Computed values

Q: What does DFT-r2SCAN give for the (110) surface of HfTi4C2N3 (space group I4mm) (4.3 Å film)?
A: The work function is 2.73 eV.

Q: What does HISS give for UMo6S8 (space group R-3)?
A: The largest spin moment on one atom is 2.519 μB.

Task: estimate the DFT-r2SCAN result for a neutral vacancy on the In sublattice (site 4 of 6) in In6P5Sb (space group P3m1) (supercell size: 36 atoms).
Answer: mean outward shift of the defect site's first shell of neighbours -0.065 Å and largest shift of a host atom 0.096 Å

Q: What does PET-OMat-S+D3(BJ) (machine-learned potential) give for a neutral Al vacancy (next to 2 As and 2 P) in GaAl3P2As2 (space group P-4m2) (32-atom cell, from the pure elements)?
A: The formation energy is 4.42 eV.

Q: What does rev-vdW-DF2 give for Sr3As2 (space group Immm)?
A: The computed band gap is 0.00 eV.

Task: estimate the DFT-r2SCAN result for the (100) VCoGe surface (space group Pnma) (14.9-Å-thick slab).
Answer: surface energy 2.16 J/m2

Q: What does TASK give for a Pd-on-Zn substitution in kesterite Cu2ZnSnS4 (sublattice concentration 1/4) (remark: doubtful: the moment doesn't fit the electron count, so bands are partly filled on this k-mesh)?
A: The net spin moment of the cell is 0.590 μB and the largest spin moment on one atom is 0.198 μB.

Task: estimate the DFT-r2SCAN result for In substituting for Ga in Y5Ru2Ga (space group Fmmm) (1 in 4).
Answer: lattice constant a 10.79 Å, lattice constant b 10.79 Å, lattice constant c 13.58 Å, mean distance from the doped site to its 10 nearest neighbours 3.312 Å and change in volume per atom 1.103 %

Q: What does DFT-r2SCAN give for a Bi-on-Hf substitution (next to 6 Se) in a sheet of Hf3Zr2S4Se6 (sublattice concentration 1/6)?
A: The work function is 6.31 eV.

Q: What does HISS give for the (001) monoclinic GeO2 surface (4.4-Å-thick slab)?
A: The computed smallest direct gap is 4.507 eV.
In the lab, bulk GeO2 (rutile, P42/mnm) shows a band gap of 4.6 eV (single crystal, spectroscopic ellipsometry).

Task: estimate the DFT-HSE06 result for a neutral N vacancy (6-fold site) in ScZr6N8 (space group Fm-3m) (30-atom cell, from the pure elements) (remark: doubtful: it includes the strain energy of another functional's geometry).
Answer: formation energy 4.08 eV

Task: estimate the DFT-PBEsol result for BaAuIn3 (space group Fmm2).
Answer: volume 27.0 Å³/atom

Task: estimate the DFT-PBEsol result for the (100) CeCoGeH surface (space group P4/nmm) (9.9-Å-thick slab).
Answer: surface energy 1.50 J/m2

Task: estimate the DFT-PBEsol result for the (10-10) CoIn8 surface (space group P-62m) (20.2-Å-thick slab).
Answer: work function 4.20 eV

Q: What does DFT-HSE06 give for a (010) film of Y2GeAs (about 11 Å thick (on the ordered crystal's own axes), with Sc for the outermost Y)?
A: The computed band gap is 0.00 eV.

Q: What does DFT-HSE06 give for RhPtSi (space group F-43m)?
A: The density of states within about 0.4 eV of the Fermi level is 0.254 states/eV per atom.

Q: What does DFT-HSE06 give for YPdGa2Al4 (space group P4/mmm)?
A: The density of states within about 0.4 eV of the Fermi level is 0.167 states/eV per atom.

Task: estimate the HSEsol result for a Bi-on-W substitution in orthorhombic WP2 (sublattice concentration 1/12).
Answer: density of states within about 0.4 eV of the Fermi level 0.156 states/eV per atom

Q: What does DFT-HSE06 give for a thin film exposing the (010) face of Sr2Zn3O5 (around 8 Å in thickness, indices relative to the ordered structure's axes, outermost Zn exchanged for Cd)?
A: The computed smallest direct gap is 2.689 eV.

Task: estimate the DFT-HSE06 result for the (010) Cd3SSeTe surface (space group Cc) (11.3-Å-thick slab).
Answer: mean distance to the nearest neighbour 2.583 Å, distance between the film's outermost nuclei 9.758 Å and shortest distance between two atoms 2.430 Å

Task: estimate the r2SCAN+rVV10 result for SrCa5Ag6 (space group P2/m).
Answer: density of states within about 0.4 eV of the Fermi level 0.653 states/eV per atom

Q: What does BEEF-vdW give for a neutral vacancy on the Sc sublattice in ScFe4Ga (space group F-43m) (relative to the pure elements, supercell of 24 atoms) (remark: doubtful: it includes the strain energy of another functional's geometry)?
A: The formation energy is 3.74 eV.

Q: What does PET-MAD-S 1.6 (machine-learned potential) give for the (11-20) MoPd3 surface (space group R-3m) (11.0-Å-thick slab)?
A: The surface energy is 1.99 J/m2.

Task: estimate the DFT-HSE06 result for the (101) Hf4MoGe3 surface (space group I4/mcm) (7.0-Å-thick slab).
Answer: work function 3.66 eV

Q: What does DFT-r2SCAN give for the (001) surface of Au2Pd3Sn2 (space group C2/m) (13.0 Å film)?
A: The mean distance to the nearest neighbour is 2.721 Å, the distance between the film's outermost nuclei is 11.47 Å and the shortest distance between two atoms is 2.687 Å.

Task: estimate the DFT (LDA) result for Sr4CuAg3Zn2 (space group Cm).
Answer: formation energy -0.20 eV/atom

Task: estimate the SOGGA result for PdPt5CoAl2 (space group Fmm2).
Answer: magnetic moment 0.23 μB/atom

Q: What does N12 give for the (101) Hf5NbFe4 surface (space group P4/mmm) (6.1-Å-thick slab) (remark: doubtful)?
A: The density of states within about 0.2 eV of the Fermi level is 1.163 states/eV per atom.

Q: What does AM05 give for TlHgInCl6 (space group P312)?
A: The computed widest gap near the Fermi level is 2.506 eV and the computed gap between filled and empty levels is 2.506 eV.

Task: estimate the DFT-r2SCAN result for the (10-11) surface of LaY4 (space group R-3m) (9.2 Å film).
Answer: mean distance to the nearest neighbour 3.474 Å, distance between the film's outermost nuclei 8.364 Å and shortest distance between two atoms 3.401 Å

Q: What does r2SCAN+SOC give for neutral C at an interstitial site in LaZnRhGe2 (space group I-4m2) (relative to the pure elements, supercell of 25 atoms) (remark: doubtful: it includes the strain energy of another functional's geometry)?
A: The formation energy is 2.83 eV.

Q: What does DFT-PBEsol give for the (11-20) Zr3N4 surface (space group R-3m) (3.4-Å-thick slab)?
A: The electron affinity is 3.11 eV.